First-principles data

Cu5S4Te [R3m] by DFT (PBEsol) → cell volume per atom 18.1 Å^3/atom
Ga3AlAs2P2 [Cmm2, No. 35] by PET-OMAD-S (machine-learned potential) → cell volume per atom 21.4 Å^3/atom
lead mercury tin sulfide PbHgSnS3 [P3m1, No. 156] by MACE-MPA-0 (machine-learned potential) → cell volume per atom 24.4 Å^3/atom
Nb-Cu-Au-Zn compound Nb3CuAu2Zn6 [Cmmm, No. 65] by vdW-DF-cx → cell volume per atom 15.1 Å^3/atom
Cs2Al2Se3S [Pm, No. 6] by r2SCAN meta-GGA → cell volume per atom 37.6 Å^3/atom
silver aluminate (AgAlO2) [I-42d, No. 122] by SCAN+rVV10 → cell volume per atom 12.5 Å^3/atom [measured: AgAlO2 (P63/mmc): volume 11.09 Å³/atom (diffraction)]
SrMg2H6 [P-31m] by r2SCAN+D4 → cell volume per atom 12.8 Å^3/atom
MgCd4S2Se3 [Imm2], -1.5% biaxial strain in the (001) plane by DFT (PBEsol) → cell volume per atom 26.0 Å^3/atom
PbGe2Te3 [Cm], +2% biaxial strain in the (001) plane by r2SCAN meta-GGA → cell volume per atom 31.9 Å^3/atom
magnesium tin phosphide MgSnP2 [I-42d, No. 122] by r2SCAN meta-GGA → cell volume per atom 25.0 Å^3/atom
BeZnI4 [I222] by r2SCAN+D3(BJ) → cell volume per atom 36.6 Å^3/atom
YFe2GeSi [I4mm, No. 107], under biaxial strain of +1.5% in the (001) plane by DFT (PBEsol) → cell volume per atom 15.2 Å^3/atom
NaCl-type cadmium selenide, under biaxial strain of +1% in the (001) plane by optB86b-vdW → cell volume per atom 23.4 Å^3/atom [measured: unstrained CdSe (P63mc): volume 28.05 Å³/atom (diffraction)]
SnGe4 [R3m] by r2SCAN meta-GGA → cell volume per atom 25.2 Å^3/atom
barium yttrium oxide (BaY2O4) [Fd-3m, No. 227] by DFT-LDA → cell volume per atom 16.8 Å^3/atom
strontium zirconium lead oxide SrZrPb2O7 [C2, No. 5] by SevenNet-l3i5 (machine-learned potential) → cell volume per atom 14.7 Å^3/atom
Al3AsSb2 [I-4m2], -3.6% biaxial strain in the (001) plane by r2SCAN meta-GGA → cell volume per atom 26.1 Å^3/atom
Ag2GaAlS4 [I-4] by r2SCAN meta-GGA → cell volume per atom 21.4 Å^3/atom
orthorhombic tridymite (silica) [C2221, No. 20], -1% uniaxial strain parallel to [001] by Vashishta (force field) → cell volume per atom 14.3 Å^3/atom [measured: unstrained SiO2 (C2221): volume 15.08 Å³/atom (diffraction)]
Ba2ZrS2Te2 [I4/mmm, No. 139] by DFT (PBEsol) → cell volume per atom 30.5 Å^3/atom
tin hafnium oxide Sn3HfO8 [Cmmm, No. 65] by DFT (PBEsol) → cell volume per atom 12.3 Å^3/atom
nickel aluminum oxide NiAlO3 [R-3, No. 148] by r2SCAN+rVV10 → cell volume per atom 8.7 Å^3/atom
potassium yttrium sulfide KYS2 [P-3m1, No. 164] by rMS-RPBEl → cell volume per atom 27.4 Å^3/atom [measured: KYS2 (R-3m): volume 25.54 Å³/atom (293 K, diffraction)]
HfGeSe4 [I41/a, No. 88] by HSE12s → cell volume per atom 22.5 Å^3/atom
cadmium zinc tin arsenide CdZnSn2As4 [I-4, No. 82], 3 GPa by PBE0-1/3 → cell volume per atom 25.4 Å^3/atom
Pb2CuO2F2 [I4/mmm, No. 139] by r2SCAN+rVV10 → cell volume per atom 14.4 Å^3/atom
Ba2SSe [R-3m, No. 166] by PET-OMAD-S (machine-learned potential) → cell volume per atom 33.6 Å^3/atom
lithium beryllium arsenide LiBeAs [P4/nmm, No. 129] by PET-OMat-S (machine-learned potential) → cell volume per atom 14.5 Å^3/atom [measured: volume 14.57 Å³/atom (diffraction)]
calcium lanthanum silicide CaLaSi2 [Cmcm, No. 63] by PET-OMAD-S (machine-learned potential) → cell volume per atom 24.0 Å^3/atom
zirconium platinum antimonide Zr3Pt4Sb4 [I-42m, No. 121] by PET-OMAD-S (machine-learned potential) → cell volume per atom 22.8 Å^3/atom
Ba2CN2Br2 [C2/m], -1.5% biaxial strain in the (001) plane by PET-MAD-S 1.6+D3(BJ) (machine-learned potential) → cell volume per atom 26.2 Å^3/atom
ZnCdSb2P2 [P1] by DFT (PBEsol) → cell volume per atom 23.9 Å^3/atom